Task: estimate the PBE result for Ta<sub>4</sub>O<sub>5</sub>S<sub>5</sub> (space group P-1).
Answer: density of states within about 0.4 eV of the Fermi energy 0.189 states/eV per atom

Q: What does PBEsol give for Cd<sub>7</sub>S<sub>5</sub>Se<sub>2</sub> (space group R3m) (-1% uniaxial strain along [1-100])?
A: The lattice constant a is 4.148 Å, the c is 71.82 Å, the mass density is 5.106 g/cc, the mean NN distance is 2.543 Å, the shortest bond length from S to its first coordination sphere is 2.519 Å and the maximum distance from S to its first-shell neighbors is 2.539 Å.

Task: estimate the PBEsol result for Hf<sub>3</sub>SiO<sub>8</sub> (space group Cmmm).
Answer: heat of formation -3.33 eV/atom

Task: estimate the PET-MAD-S 1.6 (machine-learned potential) result for indium(II) selenide (space group Pnnm) (remark: doubtful: it relaxed to a cell whose proportions differ from the given one's by over 8%; without LO-TO splitting).
Answer: highest-frequency Γ mode without LO–TO splitting 236 cm-1
Experimentally, InSe (gamma (layered), R3m) has a highest zone-centre phonon of 227 cm⁻¹ (Raman).

Q: What does PBE give for ordered SrZr<sub>0.5</sub>Ti<sub>0.5</sub>O<sub>3</sub> (space group P4/mmm)?
A: The lattice constant a is 5.720 Å, the c is 4.078 Å, the mass density is 5.107 g/cc, the mean NN distance is 2.165 Å and the minimum distance from Ti to any other atom is 1.964 Å.

Task: estimate the PBE result for ScSi<sub>2</sub>TaO<sub>8</sub> (space group I-4m2) (-1% uniaxial strain along [001]).
Answer: calculated lowest direct band-gap energy E<sub>dir</sub> 3.819 eV

Q: What does PET-OMAD-S (machine-learned potential) give for Ga2AlBi3 (space group P-3m1)?
A: The mean atomic volume is 25.3 Å^3/atom.

Q: What does PBE give for Zr<sub>3</sub>NbTi<sub>4</sub>Si<sub>8</sub> (space group Pmm2) (-1.6% biaxial strain in the (001) plane)?
A: The lattice constant a is 3.679 Å, the lattice parameter b is 7.519 Å, the c is 9.243 Å, the mass density is 5.084 g/cc, the mean NN distance is 2.605 Å and the shortest bond length from Zr to its first coordination sphere is 2.675 Å.

Q: What does r²SCAN+rVV10 give for ordered Sn<sub>0.5</sub>Ge<sub>0.5</sub>Se<sub>0.5</sub>Te<sub>0.5</sub> (space group Pmc2<sub>1</sub>) (-1% biaxial strain in the (100) plane)?
A: The maximum distance from Se to its first-shell neighbors is 2.788 Å and the ε<sub>zz</sub> (z normal to the (100) plane) is 0.517 %.

Q: What does PBEsol give for a sheet of WS2?
A: The electron affinity χ is 3.80 eV.

Q: What does PBEsol give for HfSi<sub>3</sub>C<sub>4</sub> (space group P3m1) (at 6 GPa)?
A: The CBM effective mass is 0.41 mₑ.

Q: What does LDA give for Pb<sub>3</sub>Si<sub>2</sub>C<sub>3</sub> (space group P3m1)?
A: The density of states within about 0.2 eV of the Fermi energy is 0.160 states/eV per atom.

Task: estimate the PBE result for KFe<sub>2</sub>Se<sub>3</sub> (space group Cmcm) (remark: doubtful).
Answer: density of states within about 0.4 eV of the Fermi energy 0.653 states/eV per atom

Q: What does WC give for MnVAsP (space group P3m1)?
A: The net spin moment is 0.40 μB per atom.

Task: estimate the PBE+D3(BJ) result for ordered MoS<sub>0.25</sub>Se<sub>1.25</sub>Te<sub>0.5</sub> (space group Pm) (-1.5% uniaxial strain along [010]).
Answer: CBM effective mass 0.54 mₑ

Q: What does Stillinger-Weber (force field) give for CdZnSe2 (space group P63mc) (remark: without LO-TO splitting)?
A: The highest-frequency Γ mode without LO–TO splitting is 318 cm-1.